UPt (Cmcm): theory against experiment

Net moment. Measurements give 0.1 μB (saturation moment per atom, CrB type, approximate, magnetization) and 0.113 μB (saturation moment per atom, CrB type). Calculations give 0 μB/atom with DFT (r2SCAN).

Volume. In the lab it is 21.93 Å³/atom (diffraction). Calculations give 22.9 Å³/atom with DFT (r2SCAN).